Calculated properties

We ran LDA on BiLiCs<sub>2</sub>Br<sub>6</sub> (P4/mmm) (remark: doubtful: it includes the strain energy of another functional's geometry) and found that its ΔE<sub>f</sub> is -1.6 eV per atom.
When InSc<sub>3</sub>YN<sub>5</sub> (Cm) is calculated with PBE, the CBM effective mass is 0.38 m0.
When AlCu<sub>2</sub>Co<sub>2</sub> (Imm2) (-1% uniaxial strain along [100]) is calculated with PBEsol (remark: doubtful), the mean strain normal to the load axis is 0.329 %.
We ran GLLB-SC on GaIn<sub>2</sub>ScN<sub>4</sub> (P3m1) and found that its CBM effective mass is 0.18 m0.
We ran r2SCAN+rVV10 on Ge<sub>2</sub>Sb<sub>2</sub>Se<sub>5</sub> (P-3m1) (remark: doubtful: it includes the strain energy of another functional's geometry) and found that its ΔE<sub>f</sub> is -0.2 eV per atom.
We ran PET-OMat-S (machine-learned potential) on Al<sub>3</sub>NiCo (R3m) (-2% biaxial strain in the (0001) plane) and found that its volume is 13 Å3/atom.
We ran r2SCAN on La2Pd2ZnSn (Pc) (-2.4% biaxial strain in the (100) plane) and found that its N(E) within ~0.4 eV of E<sub>F</sub> is 0.611 states/eV per atom, its strain energy per atom is 6.822 meV atom⁻¹ and its average in-plane normal stress (+ tensile, − compressive) is -2.028 GPa.
Experimentally, CuCl2 (C2/m) has an ordered moment of 0.5 μB (monoclinic layered, for Cu, 2 K, neutron powder diffraction). We ran r2SCAN+rVV10 on tolbachite (CuCl2) (C2/m) and found that its highest spin moment of any atom is 0.552 μB.
When WGe<sub>2</sub>SiO<sub>8</sub> (Cmm2) is calculated with r2SCAN, the calculated E<sub>g</sub> is 0.0 eV.
When InBSb2 (R3m) (at 3 GPa) is calculated with r2SCAN, the unit-cell parameter a is 4.059 Å, the unit-cell edge length c is 21.03 Å, the density ρ is 6.129 g cm⁻³, the mean nearest-neighbour distance is 2.410 Å, the shortest center-to-vertex distance in the In coordination polyhedron is 2.693 Å and the longest In bond length in the first coordination shell is 2.765 Å.
When Cr<sub>2</sub>MoSi<sub>6</sub> (C222) (+0.5% biaxial strain in the (010) plane) is calculated with PBEsol, the volume is 12 Å3/atom.
When TiLi<sub>4</sub>H<sub>4</sub> (I4/m) is calculated with PBEsol, the ΔE<sub>f</sub> is -0.2 eV per atom.